Computed values

Within LDA, HfFe2 (Fd-3m) (noncollinear tetrahedral spin configuration) is found to have a DOS within ~0.2 eV of E_F of 1.254 states/eV per atom, a max. atomic spin moment m_s of 0.747 Bohr magnetons and an energy referenced to the calculation started from parallel spins of 44.64 meV per Fe atom.

Within r²SCAN, CaRuPb2O6 (R-3) (ordered R-3 structure with 57% unlike-atom pairs) is found to have a cell volume per atom of 13.8 Å³ per atom.

BaAg2Si (P63/mmc) was studied in vdW-DF3-opt2, where its DOS within ~0.2 eV of E_F equals 0.434 states/eV per atom.

Within LDA, HfZr3Co4Pt4In4 (P-43m) (UUDD spin arrangement) is found to have a magnetic moment of 0.00 μB/atom.

Within PET-OMat-S (machine-learned potential), Mg2Zr2Pt3 (R-3m) is found to have a heat of formation of -0.88 eV atom⁻¹.

Within WC, K5AgO2Po (P4/mmm) is found to have a bulk modulus K of 26 GPa.

Ta2Pd4Hg3 (C2/m) was studied in HSE06, where its DOS within ~0.2 eV of E_F equals 0.331 states/eV per atom.

Within PET-OMat-S (machine-learned potential), Ta2PtSi2 (Immm) (remark: without LO-TO splitting) is found to have a highest Γ-point phonon frequency of 513 cm-1.

Within LDA, TlCaSbCl6 (P312) (remark: doubtful: it relaxed to a cell whose proportions differ from the given one's by over 8%) is found to have a cell volume per atom of 29.2 Å³ per atom.

C3HClTe3 (P21/c) (at 4 GPa) was studied in rVV10, where its cell volume per atom equals 19.7 Å³ per atom.

CrMnPt6 (P4/mmm) was studied in LDA (VWN), where its magnetic moment equals 0.82 μB/atom.

Within SevenNet-l3i5 (machine-learned potential), IrCu4Ag (P3m1) ([11-20] axis strained uniaxially by +2%) is found to have a cell volume per atom of 13.6 Å³ per atom.

Ge2ZrSnO6 (Pm) was studied in r²SCAN, where its heat of formation equals -1.98 eV atom⁻¹.

Nb2FeIr (P4/mmm) was studied in PBEsol, where its bulk modulus K equals 233 GPa.

Within GFN1-xTB (tight binding), Cu4CdHgI8 (Amm2) (remark: without LO-TO splitting) is found to have a highest Γ-point phonon frequency of 189 cm-1.

Cu2B2S3Se (P1) (ordered C2 structure with 50% unlike-atom pairs) was studied in r²SCAN, where its cell volume per atom equals 14.7 Å³ per atom.

fct FePt was studied in PBEsol, where its polycrystalline longitudinal elastic wave velocity v_l equals 4.936 km/s, its shear sound speed (polycrystalline) equals 2.650 km/s and its Debye temperature (elastic) equals 370.9 K. Measurements on FePt (L1_0, P4/mmm) find a Debye temperature of 340 K (correlated Debye model).

AlB2-type ZrB2 (P6/mmm) ([1-100] axis strained uniaxially by -3%) was studied in r²SCAN, where its computed band-gap energy equals 0.00 eV.

Within r²SCAN, BaPtSi3 (I4mm) is found to have a lowest zone-centre optic mode frequency (negative when imaginary) of 117.6 cm-1.

Within PET-OMAD-S (machine-learned potential), Hf3ScP4 (P3m1) is found to have a bulk modulus K of 133 GPa.

Within HSEsol, Au4CuIn4 (I-42m) is found to have a computed band-gap energy of 0.00 eV.

Within LDA, Ca2Sr2SiGe (P-4m2) (pressure: 1.5 GPa) is found to have a computed smallest direct gap of 0.572 eV.

Na2AlNiO4 (P2/m) was studied in r²SCAN (remark: not the ground state), where its magnetic moment equals 0.00 μB/atom.

Within PBEsol, V2WO8 (Cmm2) (biaxial ε_∥ = +1%, (001) plane) is found to have an electron band mass of 0.76 m0.

Within PBEsol, FeCoCl3I (P1) (on the lattice of CuCoCl3I) is found to have a mean NN distance of 2.278 Å and a ⟨d⟩ from the Fe site to its 4 NNs of 2.320 Å.

C3H3BrN2O3 (P21/m) was studied in LDA (remark: doubtful), where its directional harmonic mean hole mass ⟨1/m_h*⟩⁻¹ equals 2.835 m0.

Ti3WAl2 (P4/mmm) was studied in r²SCAN-L, where its heat of formation equals -0.32 eV atom⁻¹.

Rb2Li2ZrSe4 (C222) was studied in HSE06, where its computed smallest direct gap equals 3.354 eV and its directional harmonic mean hole mass ⟨1/m_h*⟩⁻¹ equals 0.957 m0.

Sn4Si3 (R3m) (biaxial ε_∥ = +1%, (0001) plane) was studied in PBEsol, where its DOS within ~0.4 eV of E_F equals 0.121 states/eV per atom, its strain energy per atom equals 1.916 meV atom⁻¹ and its average in-plane normal stress (+ tensile, − compressive) equals 1.073 GPa.

Within DD-r²SCANH, C6H6N2O2Te (P-1) is found to have a computed band-gap energy of 4.18 eV.

Within r²SCAN, γ''-NbNi3 (biaxial ε_∥ = -0.75%, (001) plane) is found to have a cell volume per atom of 12.0 Å³ per atom. When unstrained NbNi3 (I4/mmm) is measured, the volume is 12.14 Å³/atom (diffraction).

Within rev-vdW-DF2, PtAs2O2 (R-3m) is found to have a heat of formation of -0.22 eV atom⁻¹.